Crystal  Symmetry  Case  Functional  Remark  Result  measured
rhombohedral AlInCu2O4  R-3m  -  DFT-LDA  -  average electron effective mass 0.53 m_e  -
CsCl-type GaRu  -  pressure: 6 GPa  DFT (PBE)  -  D(E) averaged from about 0.2 eV below to about 0.2 eV above EF 0.854 states/eV per atom; average electron speed at the Fermi level 4.940 10⁵ m/s; direction-averaged Drude plasma frequency 7.661 eV; direction-averaged ρλ 5.651 10⁻¹⁶ Ω m²  -
SrS  Fm-3m  on the lattice of CaS  DFT (PBEsol)  -  average distance from each atom to its closest neighbor 2.821 Å; average nearest-neighbor distance at the 6-coordinate Sr site 2.821 Å  -
tetragonal AgLaSb2  P4/nmm  -  DFT (PBEsol)  doubtful  D(E) averaged from about 0.2 eV below to about 0.2 eV above EF 0.268 states/eV per atom  -
trigonal ScYN2  P3m1  constrained to the YAlN2 lattice  rSCAN  -  average electron effective mass 0.59 m_e  -
hexagonal Ta3VN4  P-6m2  -  PET-OMAD-S (machine-learned potential)  -  elastic stiffness c44 188.2 GPa; Poisson's ratio from the Hill-averaged bulk and shear moduli 0.230; polycrystalline longitudinal sound velocity 6.666 km s⁻¹; aggregate shear-wave velocity VS 3.948 km s⁻¹; Debye temperature ΘD from the average sound velocity 601.7 K  -
A15 CoV3  -  -  DFT (PBEsol)  -  Poisson's ratio from the Hill-averaged bulk and shear moduli 0.280; polycrystalline longitudinal sound velocity 7.337 km s⁻¹; aggregate shear-wave velocity VS 4.059 km s⁻¹; Debye temperature ΘD from the average sound velocity 587.0 K  -
cubic Pt  Fm-3m  biaxially strained by +1.2% in the (001) plane  DFT (PBEsol)  -  ab-plane electron-phonon resistivity at 300 K 8.506 μΩ cm; phonon contribution to the c-axis resistivity at 300 K 8.721 μΩ cm; electron-phonon coupling strength λ 0.573; mean free path of electrons at 300 K 5.614 nm  unstrained Pt (Fm-3m): resistivity = 10.5 μΩ cm (bulk value), resistivity = 10.7 μΩ cm (printed as conductivity), electron–phonon coupling constant = 0.6 (empirical, from tunnelling, Tc and specific heat)
hexagonal CuSrP  P6_3/mmc  -  DFT (PBE)  -  theoretical energy gap 0.00 eV  -
rocksalt SrTe  Fm-3m  biaxially strained by +2.4% in the (110) plane  GLLB-SC  doubtful  average electron effective mass 0.37 m_e  -
8H-SiC  P63mc  started as P63mc (form 1)  DFT (PBEsol)  -  lowest Γ-point phonon frequency excluding acoustic modes (imaginary reported as negative) 109.4 1/cm; lattice thermal conductivity perpendicular to the c axis at 300 K 390.8 W/(m·K)  SiC (6H, P63mc): thermal conductivity = 4.9 W/(cm K) (single crystal, in the basal plane, 300 K, n-type, N impurity 1e17 per cm3, longitudinal heat flow)
AlB2-type MgB2  P6/mmm  -  r2SCAN meta-GGA  -  D(E) averaged from about 0.2 eV below to about 0.2 eV above EF 0.219 states/eV per atom; average electron speed at the Fermi level 8.731 10⁵ m/s; direction-averaged Drude plasma frequency 7.125 eV; Drude plasma frequency for light polarized in the basal plane 7.288 eV; unscreened plasma frequency along c 6.787 eV; direction-averaged ρλ 9.233 10⁻¹⁶ Ω m²  plasma energy = 6.3 eV (in the basal plane, 295 K, ellipsometry and reflectivity), plasma energy = 6.3 eV (roughly, along c, from the spectral weight below 1.7 eV, at room temperature, by ellipsometry and reflectivity, on a single crystal)
cubic AgLi3  Pm-3m  -  DFT (PBEsol)  doubtful: the cell and its end members may not have kept one structure  mixing energy relative to Li and Ag in the Fm-3m structure -107.7 meV per atom  -
ε-HfH2  -  -  DFT-LDA  -  theoretical energy gap 0.00 eV  -
rocksalt TiC  Fm-3m  -  DFT (PBEsol)  -  Poisson's ratio from the Hill-averaged bulk and shear moduli 0.212; polycrystalline longitudinal sound velocity 10.18 km s⁻¹; aggregate shear-wave velocity VS 6.157 km s⁻¹; Debye temperature ΘD from the average sound velocity 943.6 K  Poisson's ratio = 0.19 (bulk value), longitudinal speed of sound = 10.09 km/s (ceramic, 96% dense, pulse-echo ultrasonic), transverse speed of sound = 6.1 km/s (ceramic, 96% dense, pulse-echo ultrasonic), Debye temperature = 940 K (from elastic constants)
trigonal AlScYN3  P3m1  -  WC  doubtful: the gap is so narrow that the bands may be inverted  hole eff. mass (directional harmonic avg.) 0.427 m_e  -
rhombohedral Al4C3  R-3m  pressure: 16 GPa  DFT (PBEsol)  -  bulk modulus 225 GPa  Al4C3 (R-3m) at ambient pressure: bulk modulus = 233 GPa
bcc Na  -  -  optB88-vdW  -  average volume per atom 35.7 A^3/atom  volume = 37.71 Å³/atom (5 K, diffraction)
trigonal Al3CuPt  P3m1  -  r2SCAN meta-GGA  -  average volume per atom 15.4 A^3/atom  -
trigonal AlSc2N3  P-3m1  biaxially strained by +3% in the (10-10) plane  DFT (PBEsol)  -  strain energy 25.83 meV per atom; average of the two in-plane principal stresses (tension taken as positive) 12.91 GPa  -
tetragonal MgF2  -  -  DFT (PBEsol)  -  ρ 3.143 g/cm³; average distance from each atom to its closest neighbor 1.989 Å; unit cell dimension a 4.637 Å; lattice parameter c 3.063 Å; average nearest-neighbor distance at the 6-coordinate Mg site 1.998 Å  density = 3.18 g/cm³ (Irtran 1), a = 4.64, c = 3.06 Å (rutile)
trigonal Au3CsSe2  P-3m1  -  MS2  doubtful: it includes the strain energy of another functional's geometry  ΔHf -0.37 eV atom⁻¹  -
trigonal AlCaSiH  P3m1  constrained to the SrAlSiH lattice  DFT (PBEsol)  -  average distance from each atom to its closest neighbor 2.122 Å; average nearest-neighbor distance at the 3-coordinate Ca site 2.466 Å  -
hcp Re  P6_3/mmc  -  r2SCAN meta-GGA  -  theoretical energy gap 0.00 eV  band gap = 0 eV (a metal, no gap)
zinc-blende AlAs  F-43m  +1.5% uniaxial strain along [111]  GFN1-xTB (tight binding)  -  strain energy 1.434 meV per atom; σ (uniaxial, tension positive) 1.430 GPa  -
tetragonal GaRuLa  P4/nmm  -  r2SCAN meta-GGA  -  elastic stiffness c33 73.70 GPa; elastic stiffness c44 9.66 GPa; direction-averaged Drude plasma frequency 2.066 eV; Drude plasma frequency for light polarized in the basal plane 2.150 eV; unscreened plasma frequency along c 1.889 eV; direction-averaged ρλ 38.68 10⁻¹⁶ Ω m²  -
tetragonal PtRuTiSi2  I-4m2  constrained to the ZrRuPtSi2 lattice  DFT (PBEsol)  without LO-TO splitting  highest optical phonon frequency at Γ 548 1/cm  -
hexagonal GaN  -  biaxially strained by -2% in the (0001) plane  GW (G0W0 from PBEsol)  -  theoretical energy gap 3.25 eV  unstrained GaN (wurtzite, P63mc): band gap = 3.4 eV (optical)
trigonal NbTi2CN2  P3m1  constrained to the Hf2NbCN2 lattice  DFT (PBEsol)  -  ρ0λ along c 9.615 10⁻¹⁶ Ω m²  -
trigonal ZnBeS2  P3m1  biaxially strained by -3% in the (0001) plane  DFT (PBEsol)  -  elastic stiffness c33 215.7 GPa; elastic stiffness c44 37.55 GPa; strain energy 18.36 meV per atom; average of the two in-plane principal stresses (tension taken as positive) -5.855 GPa; Poisson's ratio from the Hill-averaged bulk and shear moduli 0.299; polycrystalline longitudinal sound velocity 6.721 km s⁻¹  -
CrB-type CaSi  Cmcm  biaxially strained by +1.6% in the (001) plane  PET-OMAD-S (machine-learned potential)  without LO-TO splitting  highest optical phonon frequency at Γ 382 1/cm  CaSi (Cmcm): highest zone-centre phonon = 355.9 cm⁻¹ (film, micro-Raman at room temperature)
defect chalcopyrite Al2HgS4  -  -  DFT (PBEsol)  -  ΔHf -0.84 eV atom⁻¹  -